DFT results

r2SCAN+U predicts that hübnerite (MnWO4) has a calculated band gap of 2.58 eV.
r2SCAN gives the (011) surface plane of Sc$_4$SiS$_2$ [Cmcm, orthorhombic] a surface energy of 1.09 J/m².
HSE06 gives sphalerite (ZnS) a calculated band gap of 3.43 eV. Experiment gives ZnS (F-43m) a band gap of 3.68 eV (zinc blende, direct, bulk).
r2SCAN gives Hf7N8 [P-1] a magnetic moment of 0.00 μB per atom.
HSE06 predicts that KCu$_2$NbS$_4$ [Ama2, orthorhombic] (carriers: both) has a least vertical distance from the electrons' band to the next, near its edge, in HSE06, up to 5 eV of 0.01 eV, a hole mass in HSE06, in the lightest direction of 0.65 mₑ, a hole mass in HSE06, in the heaviest direction of 3.03 mₑ, an assured density-of-states mass of the holes in HSE06 of 1.41 mₑ, a complexity factor of the holes in HSE06 of 1.4 and an assured complexity factor of the holes in HSE06 of 1.1.
r2SCAN predicts that the (11-20) surface plane of ZnMnSe$_2$ [R3m, rhombohedral] has an ionization energy of 5.78 eV.
HSE06 gives K$_2$SrBe$_2$F$_8$ [R-3m, rhombohedral] a calculated least direct gap of 9.77 eV.
r2SCAN gives Mg$_3$Te$_2$Se [Cc, monoclinic] a calculated band gap of 2.95 eV.
r2SCAN gives the (101) surface plane of D011 NiAl$_3$ (NM calculation) a work function of 4.05 eV.
r2SCAN+D4 predicts that H$_2$S$_3$ [Fdd2, orthorhombic] has a formation energy of -0.05 eV per atom.
diffusion Monte Carlo on cohesion (with LDA's fixed nodes) predicts that LiMgAlF6 [P321] has a cohesive energy by diffusion Monte Carlo of 5.10 eV per atom.
the RPA on formation and cohesion (on r2SCAN's orbitals) predicts that Ta$_3$GaC$_2$ [P6$_3$/mmc, hexagonal] has a cohesive energy by the RPA of 7.53 eV per atom and a formation energy by the RPA of -0.67 eV per atom.
r2SCAN+U predicts that HfVI$_6$ [P-31m, trigonal] has a volume of 41.1 Å³ per atom.
r2SCAN predicts that hexagonal FeGe (remark: the magnetic order is undecided) has a largest atomic moment of 2.34 μB, a magnetisation of 0.00 T, a size of the spin polarisation at Fermi level of 0.00 % and a lead of parallel spins over the best other order of -0.6 meV per magnetic atom. In the lab, it shows an ordered moment of 1.5 μB (B35-type hexagonal kagome (CoSn type), single crystal, for Fe, neutron scattering). In the lab, FeGe (cubic B20, P213) shows a saturation moment per atom of 0.5 μB.
r2SCAN predicts that NaAgCdSe$_2$ [P3m1, trigonal] has a magnetic moment of 0.00 μB per atom.
r2SCAN+DMFT at 600 K with a fixed double counting gives Mn$_5$Ga [Cmmm, orthorhombic] a magnetic ions' share of the states at the poorer edge of the gap by DMFT, taken as 0 if there is no gap or a wide band sets it of 0.00 % and a mean lasting moment of the Mn atoms by DMFT of 3.13 μB.
r2SCAN gives the (01-12) surface plane of Sc$_5$Ti$_3$N$_8$ [R-3m, rhombohedral] a surface energy of 1.42 J/m².
r2SCAN predicts that TaNbO4 [P21] has a formation energy of -2.83 eV per atom.
HSE06 with spin-orbit coupling where it matters, averaged at 300 K, over all directions gives CdAlSbS [Pca2$_1$, orthorhombic] (carriers: holes) a mean hole mass in HSE06 of 0.56 mₑ.
r2SCAN gives CaLaNiFeO6 [Pc] a formation energy of -2.39 eV per atom.
PBEsol predicts that Lu$_3$AlO$_6$ [R-3, rhombohedral] has a bulk modulus of 172 GPa.
r2SCAN+rVV10 predicts that the (11-1) surface of AgCuGa2Te2Se2 [C2] has a surface energy of 0.50 J/m².
r2SCAN+rVV10 predicts that orthorhombic BeSiN2 [Pna21] has a magnetic moment of 0.00 μB per atom.
r2SCAN predicts that Pd$_7$Ga [Fm-3m, cubic] has a volume of 14.8 Å³ per atom.